Simulation summary

crystal & space group & system & theory & remark & result & experiment \\
\hline
Al1 Ga2 N3 & P3m1, trigonal & biaxial ε∥ = +1.2%, (10-10) plane & HSE06@PBE & - & calculated minimum direct band gap 3.216 eV & Al1 Ga2 N3 (alloy, P63mc): band gap 4.09 eV (film, photoluminescence peak) \\
ordered W0.5Mo0.5Te2 & P21/m, monoclinic & biaxial ε∥ = -0.8%, (001) plane & PBE+D3(BJ) & - & distance from Mo to its farthest first-shell neighbor 2.848 Å; (001) out-of-plane strain 1.107 % & - \\
Ge1 Sc2 Se2 Te2 & C2, monoclinic & - & DFT (PBEsol) & - & volume per atom 25.5 Å³/atom & - \\
calcite-type nickel carbonate & - & spin-unpolarized & DFT (r2SCAN) & - & energy with respect to the ferromagnetically initialized state 1558 meV per Ni atom & - \\
ordered Mg0.5Zn0.5S0.5Se0.5 & P3m1, trigonal & - & HSE06@PBE & - & calculated minimum direct band gap 2.636 eV & - \\
zinc-blende AlP & F-43m & +0.8% biaxial strain in the (111) plane & GFN1-xTB (tight binding) & - & E_strain 1.197 meV atom⁻¹; half-trace of the in-plane stress tensor (compression negative) 1.094 GPa & - \\
B1 Cr4 Ni2 & Fd-3m, cubic & - & DFT (PBE) & - & largest atomic spin magnetic moment 0.000 Bohr magnetons & - \\
Co1 Cu2 Mn1 O4 & I-4m2, tetragonal & biaxial ε∥ = +0.5%, (001) plane & DFT (PBEsol) & - & (001) out-of-plane strain -0.695 % & - \\
Ba2 La1 O6 Sb1 & R-3, rhombohedral & biaxial ε∥ = -1%, (0001) plane & PET-OMat-S (machine-learned potential) & - & min. optical phonon freq. at Γ (imag. as negative) -40.15 cm⁻¹ & - \\
Al2 As2 B1 Sb1 & Imm2, orthorhombic & - & DFT (PBEsol) & - & directional harmonic mean hole mass ⟨1/mh*⟩⁻¹ 0.206 m_0; arithmetic mean of the Voigt and Reuss shear moduli 47.63 GPa; Hill-averaged Young's modulus 119.2 GPa & - \\
niobium phosphide & I41md, tetragonal & - & DFT (PBEsol) & without LO-TO splitting & highest optical phonon frequency at Γ 390 cm⁻¹ & highest zone-centre phonon 389.2 cm⁻¹ (non-centrosymmetric body-centred tetragonal (NbAs type), single crystal, 300 K, polarized micro-Raman) \\
C1 N1 Ti2 & R-3m, rhombohedral & [0001], [11-20] shear strain component = +2.25% & DFT (PBEsol) & - & density of electronic states g(E) within roughly 0.2 eV on either side of the Fermi level 0.323 states/eV per atom; average band velocity magnitude at EF 6.079 10⁵ m/s; E_strain 3.452 meV atom⁻¹; shearing stress (τ) 4.990 GPa & - \\